At the HSE06 hybrid DFT level, Ba2TiSnO6 [P4/mmm, #123] shows a volume of 13 Å³/atom.
At the PBEsol+SOC level, Lu2Mo2C3 [C2/m, #12] (+1.5% biaxial strain in the (001) plane) shows a density of states within about 0.2 eV of the Fermi level of 0.325 states/eV per atom.
At the GLLB-SC level, Ba2Sr2Se3Te [I4/mmm, #139] (remark: doubtful) shows a hole mass (harmonic mean over directions) of 0.492 m_e.
In the lab, SnS (Fm-3m) at ambient pressure shows a volume of 24.39 Å³/atom (diffraction). According to DFT-LDA, NaCl-type tin(II) sulfide (at 4.5 GPa) has a volume of 22 Å³/atom.
At the HSE06+BSE level, SbGaO2Se [P4mm, #99] (+1.5% biaxial strain in the (001) plane) shows a median energy of the optical transitions of 4.516 eV.
According to vdW-DF-cx, Cs2LiBiCl6 [Fm-3m, #225] has a calculated band gap of 3.5 eV.
According to MACE-MPA-0 (machine-learned potential), Cr2VNb2N5 [P1] (P1 order) has a volume of 10 Å³/atom.
According to r2SCAN meta-GGA, CeFe2Mg3 [P6/mmm, #191] (remark: doubtful) has a formation energy of 0.3 eV/atom.
At the SevenNet-0 (machine-learned potential) level, Cd3Hg4Se2Te5 [R3m, #160] shows a shear modulus (Hill average) of 9.29 GPa, a Young's modulus (Hill average) of 25.61 GPa, an elastic constant C11 of 49.35 GPa, an elastic constant C12 of 28.62 GPa, an elastic constant C13 of 26.74 GPa and an elastic constant C33 of 55.15 GPa.
According to GFN1-xTB (tight binding), Pt7Ge [Fm-3m, #225] has an elastic constant C11 of 168.3 GPa, an elastic constant C12 of 153.9 GPa and an elastic constant C44 of -14.59 GPa.
At the DFT-LDA level, GeSnO4 [C2] (at 2.5 GPa) shows a calculated smallest direct gap of 1.425 eV.
At the GGA-PBEsol level, WMn2GaB4 [Pmmm, #47] shows a bulk modulus of 247 GPa.
According to vdW-DF-cx, Co2Ga3 [P-3m1, #164] (+2% uniaxial strain along [0001], other dimensions held) has a calculated band gap of 0.0 eV.
According to HSE06 hybrid DFT, Ti3Ga3Al2 [Pmmm, #47] (remark: without LO-TO splitting) has a highest zone-center phonon of 333 cm-1.
According to PET-OMat-S (machine-learned potential), Ba5Se2S2Te [Immm, #71] has a volume of 37 Å³/atom.
At the r2SCAN meta-GGA level, Ru3MoN2 [P3m1, #156] shows a volume of 11 Å³/atom.
According to HSE06 hybrid DFT, YScAu2Pb2 [P3m1, #156] (remark: doubtful: the average over energy may be far from the value at the Fermi level itself, and can even change the other way) has a density of states within about 0.2 eV of the Fermi level of 0.156 states/eV per atom.
At the PET-OMat-S (machine-learned potential) level, RbCaSbCl6 [P312, #149] shows a shear modulus (Hill average) of 4.73 GPa, a Young's modulus (Hill average) of 12.59 GPa, an elastic constant C11 of 25.22 GPa, an elastic constant C12 of 15.04 GPa, an elastic constant C13 of 7.87 GPa and an elastic constant C33 of 12.03 GPa.
At the MACE-MPA-0 (machine-learned potential) level, OsBi6O12 [R-3] (remark: doubtful: it includes the strain energy of another functional's geometry) shows a formation energy of -1.3 eV/atom.
According to GGA-PBEsol, Ni4CoAl5 [P4/mmm, #123] has a bulk modulus of 177 GPa.
At the r2SCAN meta-GGA level, BaSc2Te4O12 [P-1] shows a volume of 17 Å³/atom.
At the PET-OMat-S (machine-learned potential) level, GaAl2Sb3 [P6_3mc, #186] shows a formation energy of -0.1 eV/atom.
According to DD-RSH-CAM, Hf4O4TeS3 [Amm2] has a calculated band gap of 1.0 eV.
According to PBEsol+SOC, Np2Rh2Al [P4/mbm, #127] has a density of states within about 0.2 eV of the Fermi level of 2.188 states/eV per atom, a largest spin moment on one atom of 2.777 μB and a largest orbital moment on one atom, in size of 2.379 μB.